Computed values

Crystal	Theory	Remark	Magnetic moment [μB/atom]	lab value
barringerite (diiron phosphide)	AM05	in its own antiferromagnetic order	0.00	saturation moment per atom 0.9567 μB (hexagonal Fe2P type, magnetisation)